[hybrid DFT (HSE06)] orthorhombic NbVO4 (Pmc2_1) (remark: doubtful): theoretical E_gap = 2.38 eV
[DFT (r2SCAN)] KAgF2 (Pmma): theoretical E_gap = 1.53 eV
[WC] Sn4GeTe5 (I4): theoretical E_gap = 0.55 eV
[CAM-B3LYP] LiTaS3 (Pnma), +1% biaxial strain in the (010) plane: theoretical E_gap = 4.35 eV
[DFT (r2SCAN)] tetragonal LiTiPt6 (P4/mmm): theoretical E_gap = 0.00 eV
[GW (G0W0 from r²SCAN)] CTe2 (Pbcn), at 0.5 GPa: theoretical E_gap = 1.82 eV
[hybrid DFT (HSE06)] orthorhombic CSi5 (C222): theoretical E_gap = 0.43 eV
[r²SCAN0] hexagonal MgY2SnO6 (P-6m2): theoretical E_gap = 3.45 eV
[DFT (PBEsol)] Ti2TaRh (Ama2): theoretical E_gap = 0.00 eV
[DFT (PBEsol)] trigonal Be4CdSe5 (P3m1): theoretical E_gap = 0.87 eV
[DFT (PBEsol)] orthorhombic Zr5Tl (Cmmm), +1.6% biaxial strain in the (010) plane: theoretical E_gap = 0.00 eV
[hybrid DFT (HSE06)] rhombohedral BaNiCu2 (R-3m): theoretical E_gap = 0.00 eV
[rVV10] C4HN5 (P21/c), +2.4% biaxial strain in the (010) plane, other dimensions held: theoretical E_gap = 3.93 eV
[MS1] CrPt9Au2 (P4/mmm), on the lattice of CrPt9Cu2: theoretical E_gap = 0.00 eV
[TASK] orthorhombic Sb2Se3 (Pnma): theoretical E_gap = 1.63 eV [lab value: band gap = 1.2 eV (300 K)]
[SCC-DFTB+LJ (tight binding)] monoclinic C8H4N2 (P2_1/c), at 1.5 GPa: theoretical E_gap = 3.96 eV
[HSEsol] stannite Cu2ZnGeSe4 (I-42m), at 1 GPa: theoretical E_gap = 0.80 eV [lab value: Cu2ZnGeSe4 (phase not stated) at ambient pressure: band gap = 1.57 eV (300 K, direct, average or recommended value)]
[evGW0@r²SCAN] rhombohedral N (R-3c) (remark: doubtful: the pseudopotential, basis or grid may have caused an error): theoretical E_gap = 14.49 eV [lab value: N2 (Pa-3): optical gap = 8.5 eV (film, 6 K, VUV absorption)]
[mBEEF] trigonal Hf2Ni12Si7 (P-3): theoretical E_gap = 0.00 eV
[LAK] rhombohedral Co2CuAl4 (R-3m): theoretical E_gap = 0.00 eV
[HSE06@PBE] orthorhombic BaPbSn2O6 (Amm2), +1% biaxial strain in the (001) plane, other dimensions held: theoretical E_gap = 2.11 eV
[rVV10] CsSbTe2 (R3m), +1.2% shear strain between [0001] and [11-20]: theoretical E_gap = 0.63 eV
[DFT (r2SCAN)] trigonal CaTiSeO6 (P312): theoretical E_gap = 2.47 eV
[hybrid DFT (HSE06)] tetragonal Pb5S2SeTe2 (I4mm), +3% biaxial strain in the (110) plane, other dimensions held: theoretical E_gap = 1.16 eV
[LAK] monoclinic TiPtTe4 (P2/m), at 0.5 GPa: theoretical E_gap = 0.00 eV
[DFT (LDA)] rhombohedral Pb4SrTe5 (R-3m), -1.6% biaxial strain in the (0001) plane: theoretical E_gap = 1.03 eV
[DFT (LDA)] trigonal InGa2TeSe2 (P3m1), -2% biaxial strain in the (0001) plane: theoretical E_gap = 0.48 eV
[GFN1-xTB (tight binding)] tetragonal TiSe2 (P4_2/mnm) (remark: doubtful: it relaxed to a cell whose proportions differ from the given one's by over 8%): theoretical E_gap = 0.00 eV [lab value: TiSe2 (1T, normal (undistorted) phase, P-3m1): band gap = 0.08 eV (single crystal, ARPES)]
[hybrid DFT (HSE06)] monoclinic Si4H8N2S2 (C2/c), -2% biaxial strain in the (100) plane: theoretical E_gap = 4.34 eV
[DFT (LDA)] triclinic C6H8Al2O4 (P-1), -1% uniaxial strain along [001]: theoretical E_gap = 2.80 eV
[TPSSh] tetragonal Cs2TiClBr5 (I4mm), on the lattice of Cs2HfClBr5: theoretical E_gap = 2.52 eV
[hybrid DFT (HSE06)] orthorhombic NbCu2CoAl2 (Pmma), -2% uniaxial strain along [010]: theoretical E_gap = 0.00 eV